We ran linear response in PBEsol on MgPd2Cu in No. 139 and found that its electron-phonon coupling constant λ is 0.10.
We ran linear response in PBEsol on LiRh2Ge in No. 225 and found that its electron-phonon coupling constant λ is 0.12.
We ran linear response in PBEsol on BaSn5 in No. 191 and found that its electron-phonon coupling constant λ is 0.82. Experimentally, BaSn5 (P6/mmm) has an electron–phonon coupling constant of 0.65 (single crystal, by McMillan's formula, McMillan equation with mu* = 0.10).
When Zr2ZnN in No. 63 is calculated with linear response in PBEsol, the electron-phonon coupling constant λ is 0.67.
We ran linear response in PBEsol on ScS (scandium monosulfide) in No. 194 and found that its electron-phonon coupling constant λ is 0.37. Experiment gives ScS (rocksalt, Fm-3m) an electron–phonon coupling constant of 0.61 (ceramic, by McMillan's formula, specific heat with McMillan formula).